Compound; Symmetry; Case; measured; Method; Remark; Mean atomic volume [A^3/atom]
SnHfO3; Pm-3m; at 6 GPa; -; PET-OMAD-S (machine-learned potential); -; 13.3
Sr₃ZrTi₂O₉; P4/mmm, No. 123; -; -; DFT-PBE; -; 13.1
zinc-blende ZnSe; F-43m; -; volume 22.76 Å³/atom (diffraction); DFT-PBE; -; 23.8
Th₂SbN₂; I4/mmm, No. 139; -3% equibiaxial strain in (001); unstrained Th2SbN2 (I4/mmm): volume 22.25 Å³/atom (diffraction); r²SCAN+SOC; -; 21.9
NbMoO₄; Cmmm, No. 65; -; -; DFT-PBE; -; 11.6
FeIr₃; Pm3̄m, No. 221; -; -; vdW-DF-cx; not the ground state; 13.6
FeNiO₂; P2/m, No. 10; -; -; PET-OMat-S (machine-learned potential); doubtful; 10.0
B3Sb2As; Imm2; -; -; rev-vdW-DF2; -; 17.0
TiWO₅; Pmn2₁, No. 31; -; -; DFT-r2SCAN; -; 13.2
GaAlNAs; Pmm2; -; -; SCAN; -; 16.0
CsK₃Se₆; Cm, No. 8; -; -; DFT-PBEsol; -; 31.0
InOF; Fddd, No. 70; -; volume 12.48 Å³/atom (diffraction); PET-OMat-S (machine-learned potential); -; 13.2
Au₃InSn₄; P3̄m1, No. 164; -; -; DFT-PBEsol; -; 24.1
Ti₄CN; I4̄m2, No. 119; -; -; DFT (LDA); -; 12.4
WReSe₄; P6̄m2, No. 187; -; -; PBE+D3(BJ); -; 19.6
nitratine (NaNO₃); -; -0.75% equibiaxial strain in (0001); unstrained NaNO3 (R-3c): volume 12.50 Å³/atom (diffraction); PET-OMAD-S (machine-learned potential); -; 12.4
WGe₂SiO₈; Cmm2, No. 35; -; -; DFT (LDA); -; 9.4
Al₂AsSb; R3m, No. 160; +1% equibiaxial strain in (112̄0); -; CHGNet 0.3.0 (machine-learned potential); -; 26.4
Si9Ge3N16; P1; -; -; GFN1-xTB (tight binding); -; 11.8
Y₂InGaSe₆; P6̄m2, No. 187; at a pressure of 4 GPa; -; DFT-PBEsol; -; 25.4
AlTaO₄; Cmc2₁, No. 36; at a pressure of 5 GPa; AlTaO4 (C2/m) at ambient pressure: volume 11.73 Å³/atom (diffraction); DFT-PBEsol; -; 11.5
cubic NaNbO₃; -; -; volume 12.24 Å³/atom (diffraction); PET-OMat-S (machine-learned potential); -; 12.9
TaVO5; P2/m; -; TaVO5 (Pnma): volume 16.19 Å³/atom (diffraction); DFT (LDA); -; 11.9
pre-perovskite PbTiO₃; I4/m, No. 87; -0.75% equibiaxial strain in (001); unstrained PbTiO3 (I4/m): volume 14.65 Å³/atom (293 K, diffraction); DFT-PBE; -; 15.1